{"compound": "ordered Mg0.125Zn0.875O", "space_group": "Cm, monoclinic", "method": "r2SCAN meta-GGA", "shear modulus [GPa]": 43, "Young's modulus [GPa]": 117}
{"compound": "Mn8Sr13O30", "space_group": "P-1, triclinic", "method": "r²SCAN+U", "shear modulus [GPa]": 60, "Young's modulus [GPa]": 152}
{"compound": "ilmenite-type MgSnO3", "space_group": "R-3", "method": "r2SCAN meta-GGA", "shear modulus [GPa]": 84.6, "Young's modulus [GPa]": 216}
{"compound": "Be3Mn", "space_group": "P4/mmm, tetragonal", "method": "r2SCAN meta-GGA", "shear modulus [GPa]": 120, "Young's modulus [GPa]": 272}
{"compound": "Ni6InSi", "space_group": "P4/mmm", "method": "r2SCAN meta-GGA", "shear modulus [GPa]": 83, "Young's modulus [GPa]": 219}
{"compound": "Nb15YB16", "space_group": "Cmm2, orthorhombic", "method": "r2SCAN meta-GGA", "shear modulus [GPa]": 196, "Young's modulus [GPa]": 469}
{"compound": "inverse Heusler CoMn2Si", "method": "r2SCAN meta-GGA", "shear modulus [GPa]": 117, "Young's modulus [GPa]": 285}
{"compound": "FeTiSb", "space_group": "F-43m, cubic", "system": "non-spin-polarized", "method": "r2SCAN meta-GGA", "shear modulus [GPa]": 28.8, "Young's modulus [GPa]": 81.2}
{"compound": "Nb3B2", "space_group": "P4/mbm", "method": "r²SCAN+rVV10", "shear modulus [GPa]": 181, "Young's modulus [GPa]": 437}
{"compound": "LaRhBi2", "space_group": "P4/nmm", "method": "r²SCAN+rVV10", "shear modulus [GPa]": 34, "Young's modulus [GPa]": 87}
{"compound": "Al3Ba3N5", "space_group": "P-1, triclinic", "method": "r2SCAN meta-GGA", "shear modulus [GPa]": 47, "Young's modulus [GPa]": 121}
{"compound": "strontianite (SrCO3)", "space_group": "Pnma, orthorhombic", "method": "r²SCAN+rVV10", "shear modulus [GPa]": 34, "Young's modulus [GPa]": 89, "measured": "shear modulus 32 GPa (strontianite (aragonite type), single crystal, 298 K, aggregate from single-crystal stiffnesses, Brillouin spectroscopy)"}
{"compound": "Hf3TaO", "space_group": "Pm-3m", "method": "r2SCAN meta-GGA", "shear modulus [GPa]": 91, "Young's modulus [GPa]": 232}
{"compound": "IrNiP", "space_group": "F-43m, cubic", "method": "r2SCAN meta-GGA", "shear modulus [GPa]": 69, "Young's modulus [GPa]": 189}
{"compound": "SnCu2SeS2", "space_group": "Cmc2_1, orthorhombic", "method": "r²SCAN+rVV10", "shear modulus [GPa]": 27, "Young's modulus [GPa]": 72}
{"compound": "Cs2Y2Sb2Se9", "space_group": "C2/m", "method": "r²SCAN+rVV10", "shear modulus [GPa]": 13, "Young's modulus [GPa]": 34}
{"compound": "AlZnPSe", "space_group": "R3m, rhombohedral", "method": "r2SCAN meta-GGA", "shear modulus [GPa]": 41, "Young's modulus [GPa]": 104}
{"compound": "Ir8SiAs23", "space_group": "Pm, monoclinic", "method": "r2SCAN meta-GGA", "shear modulus [GPa]": 91, "Young's modulus [GPa]": 226}
{"compound": "Fe4Li9Na8O16", "space_group": "P1, triclinic", "method": "r²SCAN+U", "shear modulus [GPa]": 36, "Young's modulus [GPa]": 89}
{"compound": "Ga2SbTe3", "space_group": "Immm, orthorhombic", "method": "r²SCAN+rVV10", "shear modulus [GPa]": 23, "Young's modulus [GPa]": 60}
{"compound": "AgMgSr", "space_group": "Pnma, orthorhombic", "method": "r2SCAN meta-GGA", "shear modulus [GPa]": 15, "Young's modulus [GPa]": 39}
{"compound": "β′-RuNb", "method": "r2SCAN meta-GGA", "shear modulus [GPa]": 58, "Young's modulus [GPa]": 162}
{"compound": "Zr3Pd4Bi4", "space_group": "I-42m", "method": "r2SCAN meta-GGA", "shear modulus [GPa]": 39, "Young's modulus [GPa]": 103}
{"compound": "Tl5Ho3", "space_group": "Cmcm, orthorhombic", "method": "r2SCAN meta-GGA", "shear modulus [GPa]": 23, "Young's modulus [GPa]": 63}
{"compound": "BaC4O4", "space_group": "I4/mcm, tetragonal", "method": "r2SCAN meta-GGA", "shear modulus [GPa]": 20, "Young's modulus [GPa]": 52}
{"compound": "SnNa3Sb3", "space_group": "Cm, monoclinic", "method": "r²SCAN+rVV10", "shear modulus [GPa]": 12, "Young's modulus [GPa]": 31}
{"compound": "Sn2Au", "space_group": "Pbca, orthorhombic", "method": "r²SCAN+rVV10", "shear modulus [GPa]": 28, "Young's modulus [GPa]": 75, "measured": "Young's modulus 103 GPa (nanoindentation)"}
{"compound": "CoFe3B4", "space_group": "Amm2, orthorhombic", "method": "r2SCAN meta-GGA", "shear modulus [GPa]": 169, "Young's modulus [GPa]": 419}
{"compound": "Er2(SeO3)3", "space_group": "P-1", "method": "r2SCAN meta-GGA", "shear modulus [GPa]": 28, "Young's modulus [GPa]": 69}
{"compound": "SnNi2Hf2", "space_group": "P4_2/mnm, tetragonal", "method": "r2SCAN meta-GGA", "shear modulus [GPa]": 78, "Young's modulus [GPa]": 200}
{"compound": "KBiTe2", "space_group": "R-3m", "method": "r²SCAN+rVV10", "shear modulus [GPa]": 18, "Young's modulus [GPa]": 44}
{"compound": "PdSn3O8", "space_group": "R-3m", "method": "r²SCAN+U+rVV10", "shear modulus [GPa]": 60, "Young's modulus [GPa]": 148}